Sb2Se3, neutral Sb-on-Se antisite (3-fold site) in a sheet, 35-atom cell
functional: DFT (PBEsol)
remark: doubtful
E_vac − EF: 5.2 eV

dhcp Al, substitutional Ge (site 1 of 2), +2% biaxial strain in the (0001) plane, 1/36 doping
functional: DFT (PBEsol)
substitution energy E_sub: 0.3 eV

Si3GeSn2 (P3m1), neutral Ge vacancy, 24-atom cell, from the pure elements
functional: PET-OMAD-S (machine-learned potential)
ΔEf: 1.3 eV

ScGe2SbTe5 (P3m1, no. 156), Bi substituting for Te (next to 3 Sb), dopant: Bi, 20%
functional: rev-vdW-DF2
a: 4.180 angstrom
lattice parameter c: 17.53 angstrom
doped-site bond distance d_avg, averaged over the 3 nearest neighbours: 2.963 angstrom
per-atom volume change ΔV/V0: 0.976 %

GeAsSe (Pnna, no. 52)
functional: r²SCAN+D3(BJ)
V/N: 26 Å3/atom
measured: volume 24.94 Å³/atom (diffraction)

KBi4O6I (P6/mmm, no. 191)
functional: RPBE
CBM effective mass: 0.32 m0

Bi4SSe5 (C2/m, no. 12), two-dimensional (2D) nanosheet, 1-layer
functional: DFT-LDA
cleavage energy: 0.3 J m⁻²

SnGe2Se3 (P3m1, no. 156), (11-20) face, 8.0 Å thick layer
functional: hybrid DFT (HSE06)
computed lowest direct bandgap: 1.220 eV

Li2TaNbO6 (lithium tantalum niobium oxide) (Amm2, no. 38), (010) face, 6.6 Å thick layer
functional: DFT (PBE)
surface energy per unit area: 0.1 J m⁻²

orthorhombic SrH2, (001) face, 18.0 Å thick layer
functional: DFT (PBEsol)
surface energy per unit area: 0.6 J m⁻²

NaLiNb2O6 (sodium lithium niobium oxide) (R3, no. 146), Hf substituting for Nb (site 1 of 2), 1 out of 8
functional: DFT (PBE)
remark: doubtful
total spin magnetic moment of the cell: 0.001 μ_B
maximum spin magnetic moment on a single atom: 0.000 μ_B

GeBi2Te4, I substituting for Te (3-fold site) in a sheet, 1 out of 16
functional: DFT-LDA
remark: doubtful
E_vac − EF: 4.3 eV

MoSeS (P-3m1, no. 164), Bi substituting for Mo (next to 6 S), dopant: Bi, 25%
functional: PBE+D3(BJ)
a: 3.327 angstrom
lattice parameter c: 25.11 angstrom
doped-site bond distance d_avg, averaged over the 6 nearest neighbours: 2.693 angstrom
per-atom volume change ΔV/V0: 8.689 %

wurtzite CuH
functional: DFT (PBEsol)
computed lowest direct bandgap: 1.414 eV

Cu2ScInW4O16 (C2, no. 5)
functional: hybrid DFT (HSE06)
remark: doubtful: it includes the strain energy of another functional's geometry
E_mix (ref. CuInW2O8 and CuScW2O8, both C2/c): 0.122 meV/atom

CuSnAs2 (copper tin arsenide) (I-42d, no. 122), (110) face, 8.2 Å thick layer
functional: rev-vdW-DF2
D(E) averaged from about 0.2 eV below to about 0.2 eV above EF: 0.463 states/eV per atom